RhSn2 (Fddd) by r2SCAN => cell parameter a 5.340 angstrom, unit-cell parameter b 10.29 angstrom, unit cell dimension c 17.58 angstrom, density ρ 9.360 g/cm3, average nearest-neighbor distance ⟨d_NN⟩ 2.718 angstrom, shortest interatomic distance involving Rh 2.687 angstrom [lab value: RhSn2 (CoGe2 type): density 9.39 g/cm³ (low-temperature form)]
Ag3AuK4S8Zr2 (C2, #5), -0.8% uniaxial strain along [001] by PBEsol => cell parameter a 11.82 angstrom, unit-cell parameter b 11.89 angstrom, unit cell dimension c 7.062 angstrom, density ρ 4.087 g/cm3, average nearest-neighbor distance ⟨d_NN⟩ 2.656 angstrom, shortest center-to-vertex distance in the S coordination polyhedron 2.416 angstrom
SSb (P-3m1, #164), -0.5% biaxial strain in the (0001) plane by r²SCAN+D3(BJ) => cell parameter a 3.933 angstrom, unit cell dimension c 22.90 angstrom, density ρ 4.995 g/cm3, average nearest-neighbor distance ⟨d_NN⟩ 2.730 angstrom, shortest center-to-vertex distance in the S coordination polyhedron 2.663 angstrom, longest S–X distance (X = first-shell neighbor) 2.894 angstrom
Bi4Hf5 (I4/m, #87), -1.6% biaxial strain in the (001) plane by r2SCAN => cell parameter a 10.89 angstrom, unit cell dimension c 3.972 angstrom, density ρ 12.19 g/cm3, average nearest-neighbor distance ⟨d_NN⟩ 2.998 angstrom, shortest center-to-vertex distance in the Hf coordination polyhedron 2.980 angstrom, longest Hf–X distance (X = first-shell neighbor) 3.972 angstrom
Au5Mn (Cmmm, #65) by r2SCAN => cell parameter a 4.093 angstrom, unit-cell parameter b 12.41 angstrom, unit cell dimension c 4.065 angstrom, density ρ 16.72 g/cm3, average nearest-neighbor distance ⟨d_NN⟩ 2.865 angstrom
Co5Sb5V4 (I-4, #82) by r2SCAN => cell parameter a 9.026 angstrom, unit cell dimension c 5.747 angstrom, density ρ 7.853 g/cm3, average nearest-neighbor distance ⟨d_NN⟩ 2.397 angstrom, shortest center-to-vertex distance in the V coordination polyhedron 2.349 angstrom, longest V–X distance (X = first-shell neighbor) 2.499 angstrom
Au9Bi2In3Sb (R3, #146) by r2SCAN => cell parameter a 8.063 angstrom, density ρ 12.82 g/cm3, average nearest-neighbor distance ⟨d_NN⟩ 2.766 angstrom, shortest center-to-vertex distance in the In coordination polyhedron 2.748 angstrom
Ti5In4 (I4/mmm) by r2SCAN => cell parameter a 10.20 angstrom, unit cell dimension c 3.286 angstrom, density ρ 6.781 g/cm3, average nearest-neighbor distance ⟨d_NN⟩ 2.868 angstrom, shortest center-to-vertex distance in the In coordination polyhedron 2.910 angstrom, longest In–X distance (X = first-shell neighbor) 3.404 angstrom
AgAuCu4 (C2/m, #12), -1% uniaxial strain along [010] by r2SCAN => cell parameter a 11.55 angstrom, unit-cell parameter b 3.640 angstrom, unit cell dimension c 7.709 angstrom, density ρ 11.45 g/cm3, average nearest-neighbor distance ⟨d_NN⟩ 2.588 angstrom, shortest center-to-vertex distance in the Cu coordination polyhedron 2.561 angstrom
Pt4S10Sn (C2/m, #12) by r²SCAN+D3(BJ) => cell parameter a 21.37 angstrom, unit-cell parameter b 3.569 angstrom, unit cell dimension c 8.212 angstrom, density ρ 6.816 g/cm3, average nearest-neighbor distance ⟨d_NN⟩ 2.398 angstrom, cell angle beta (conventional cell) 108.4 deg
Cd2Zn4Se3Te3 (P3m1) by PBEsol => cell parameter a 4.237 angstrom, unit cell dimension c 20.89 angstrom, density ρ 5.655 g/cm3, average nearest-neighbor distance ⟨d_NN⟩ 2.553 angstrom
Hf3NbO8 (Cmmm, #65), +4.5% uniaxial strain along [010] by r2SCAN => cell parameter a 7.110 angstrom, unit-cell parameter b 10.52 angstrom, unit cell dimension c 3.519 angstrom, density ρ 9.546 g/cm3, average nearest-neighbor distance ⟨d_NN⟩ 2.198 angstrom, shortest center-to-vertex distance in the Nb coordination polyhedron 2.195 angstrom
GaInTe3 (R3m, #160) by r²SCAN+D3(BJ) => cell parameter a 4.161 angstrom, unit cell dimension c 28.54 angstrom, density ρ 6.604 g/cm3, average nearest-neighbor distance ⟨d_NN⟩ 2.853 angstrom
BiIn2Pd4SbZr4 (I-4, #82), +0.5% biaxial strain in the (001) plane by HSE06 => cell parameter a 6.391 angstrom, unit cell dimension c 12.72 angstrom, density ρ 8.636 g/cm3, average nearest-neighbor distance ⟨d_NN⟩ 2.737 angstrom, shortest center-to-vertex distance in the Bi coordination polyhedron 2.783 angstrom, longest Bi–X distance (X = first-shell neighbor) 2.783 angstrom
Al2AsB3P4 (R3m, #160), -1% biaxial strain in the (0001) plane by r2SCAN => cell parameter a 3.457 angstrom, unit cell dimension c 44.01 angstrom, density ρ 3.119 g/cm3, average nearest-neighbor distance ⟨d_NN⟩ 2.083 angstrom, shortest center-to-vertex distance in the Al coordination polyhedron 2.240 angstrom, longest Al–X distance (X = first-shell neighbor) 2.374 angstrom
HfPTi (P-62m, #189), +1% uniaxial strain along [11-20] by r2SCAN => cell parameter a 6.775 angstrom, unit cell dimension c 3.608 angstrom, density ρ 8.883 g/cm3, average nearest-neighbor distance ⟨d_NN⟩ 2.585 angstrom, shortest center-to-vertex distance in the Hf coordination polyhedron 2.730 angstrom, longest Hf–X distance (X = first-shell neighbor) 3.037 angstrom
S3Se3Sn2Ti (R3, #146) by HSE06+D3 => cell parameter a 6.370 angstrom, unit cell dimension c 18.52 angstrom, density ρ 4.734 g/cm3, average nearest-neighbor distance ⟨d_NN⟩ 2.519 angstrom, shortest center-to-vertex distance in the Se coordination polyhedron 2.636 angstrom, longest Se–X distance (X = first-shell neighbor) 2.665 angstrom
SrNiO3 (strontium nickelate) (P63mc, #186), -0.75% biaxial strain in the (11-20) plane by HSE06 => cell parameter a 5.379 angstrom, unit cell dimension c 4.742 angstrom, density ρ 5.403 g/cm3, average nearest-neighbor distance ⟨d_NN⟩ 2.003 angstrom, shortest center-to-vertex distance in the O coordination polyhedron 1.842 angstrom, longest O–X distance (X = first-shell neighbor) 1.855 angstrom
AsOYZn (P4/nmm, #129) by PBEsol => cell parameter a 3.910 angstrom, unit cell dimension c 8.763 angstrom, density ρ 6.077 g/cm3, average nearest-neighbor distance ⟨d_NN⟩ 2.385 angstrom [lab value: a = 3.942, c = 8.84 Å (single crystal, single-crystal X-ray diffraction)]
Mo3V (Fm-3m, #225), at 5 GPa by r2SCAN => cell parameter a 6.175 angstrom, density ρ 9.558 g/cm3, average nearest-neighbor distance ⟨d_NN⟩ 2.674 angstrom
2H-niobium(IV) sulfide, +0.75% uniaxial strain along [1-100] by r²SCAN+D3(BJ) => cell parameter a 3.347 angstrom, unit cell dimension c 11.92 angstrom, density ρ 4.532 g/cm3, average nearest-neighbor distance ⟨d_NN⟩ 2.470 angstrom, shortest center-to-vertex distance in the S coordination polyhedron 2.470 angstrom, longest S–X distance (X = first-shell neighbor) 2.475 angstrom [lab value: unstrained NbS2 (P63/mmc): a = 3.33, c = 11.95 Å (X-ray diffraction); unstrained NbS2 (hexagonal, P63/mmc): density 4.41 g/cm³]
VWGe4 (C2/m), -1.6% biaxial strain in the (100) plane by r2SCAN => cell parameter a 8.856 angstrom, unit-cell parameter b 3.242 angstrom, unit cell dimension c 6.469 angstrom, density ρ 10.09 g/cm3, average nearest-neighbor distance ⟨d_NN⟩ 2.632 angstrom, shortest center-to-vertex distance in the V coordination polyhedron 2.623 angstrom
LaSeF (lanthanum fluoroselenide) (P63/mmc, #194) by PBEsol => cell parameter a 4.176 angstrom, unit cell dimension c 8.123 angstrom, density ρ 6.412 g/cm3, average nearest-neighbor distance ⟨d_NN⟩ 2.658 angstrom, shortest center-to-vertex distance in the La coordination polyhedron 2.411 angstrom, longest La–X distance (X = first-shell neighbor) 2.411 angstrom [lab value: a = 4.217, c = 8.188 Å]
Co6GeZn (P4/mmm, #123), spins ferromagnetic by PBEsol => cell parameter a 3.951 angstrom, unit cell dimension c 5.629 angstrom, density ρ 9.289 g/cm3, average nearest-neighbor distance ⟨d_NN⟩ 2.420 angstrom
Co3FeNi4 (Immm, #71), +0.8% biaxial strain in the (100) plane by r2SCAN => cell parameter a 3.448 angstrom, unit-cell parameter b 3.586 angstrom, unit cell dimension c 14.01 angstrom, density ρ 8.958 g/cm3, average nearest-neighbor distance ⟨d_NN⟩ 2.448 angstrom, shortest center-to-vertex distance in the Co coordination polyhedron 2.441 angstrom
Ag5Cu3 (Amm2, #38), -0.8% uniaxial strain along [010] by r2SCAN => cell parameter a 2.864 angstrom, unit-cell parameter b 5.726 angstrom, unit cell dimension c 14.76 angstrom, density ρ 10.01 g/cm3, average nearest-neighbor distance ⟨d_NN⟩ 2.630 angstrom, shortest center-to-vertex distance in the Ag coordination polyhedron 2.636 angstrom
4H-metallic silver, -1% uniaxial strain along [0001] by r2SCAN => cell parameter a 2.899 angstrom, density ρ 10.38 g/cm3, mean ε_trans 0.289 % [lab value: unstrained Ag (P63/mmc): a = 2.886, c = 10 Å (diffraction); unstrained Ag (phase not stated): density 10.5 g/cm³ (293 K, cubic)]
ZnIn4P4Se (R3m), +0.8% biaxial strain in the (0001) plane by HSE06 => cell parameter a 4.187 angstrom, unit cell dimension c 50.49 angstrom, density ρ 4.729 g/cm3, average nearest-neighbor distance ⟨d_NN⟩ 2.510 angstrom, shortest center-to-vertex distance in the Zn coordination polyhedron 2.336 angstrom, longest Zn–X distance (X = first-shell neighbor) 2.567 angstrom
Na3NiO2 (P42/mnm, #136), spins ferromagnetic by PBEsol => cell parameter a 5.492 angstrom, unit cell dimension c 6.080 angstrom, density ρ 2.891 g/cm3, average nearest-neighbor distance ⟨d_NN⟩ 2.052 angstrom
Cu6GeO8 (Fm-3m, #225), at 6 GPa by r2SCAN => cell parameter a 8.919 angstrom, density ρ 5.449 g/cm3, average nearest-neighbor distance ⟨d_NN⟩ 1.894 angstrom, average distance from the Ge site to its 8 nearest neighbors 2.111 angstrom
Pb4S3Te (Cmmm) by r2SCAN => cell parameter a 8.650 angstrom, unit-cell parameter b 12.25 angstrom, unit cell dimension c 4.331 angstrom, density ρ 7.617 g/cm3, average nearest-neighbor distance ⟨d_NN⟩ 3.011 angstrom
BaCaPb (Pnma, #62), -1.5% biaxial strain in the (100) plane by r2SCAN => cell parameter a 9.037 angstrom, unit-cell parameter b 5.276 angstrom, unit cell dimension c 9.596 angstrom, density ρ 5.584 g/cm3, average nearest-neighbor distance ⟨d_NN⟩ 3.364 angstrom, shortest center-to-vertex distance in the Ca coordination polyhedron 3.242 angstrom